First-principles data

| Formula | Space group | Case | measured | Functional | Volume [Å³/atom] |
|---|---|---|---|---|---|
| Ti4Ga3Hg intermetallic | I4/mmm, #139 | - | - | BEEF-vdW | 16.7 |
| ordered Sn0.4Ge0.6S0.4Se0.6 | R3m, #160 | pressurized to 0.5 GPa | - | DFT-r2SCAN | 24.1 |
| Ag2CdGeSe4 | I-4, #82 | - | - | PET-MAD-S 1.6 (machine-learned potential) | 26.4 |
| Zr3S2Te4 | P3m1 | - | - | DFT (LDA) | 25.6 |
| lithium cadmium gallium sulfide LiCd2GaS4 | I-42m, #121 | (001) in-plane biaxial strain of +3% | - | DFT-r2SCAN | 23.1 |
| ordered CuAlSe0.5S0.5Te | C2, #5 | uniaxially strained by +3% along [010] | - | DFT-PBEsol | 23.2 |
| GeSi7 | R3 | - | - | PET-OMat-S (machine-learned potential) | 18.8 |
| wurtzite CdSe | P6_3mc, #186 | - | volume 28.05 Å³/atom (diffraction) | DFT (LDA) | 27.1 |
| stannite CdCu2GeSe4 | I-42m, #121 | uniaxially strained by +0.8% along [100] | - | r2SCAN+D3(BJ)-ATM | 22.8 |
| Cu5NiSn2 | I4/mmm | - | - | DFT-PBEsol | 13.5 |
| ordered Lu2Se2.5S0.5 | P-1, #2 | - | - | PET-MAD-S 1.6 (machine-learned potential) | 26.0 |
| Zr6AgIn | Pm-3 | - | - | TM | 21.5 |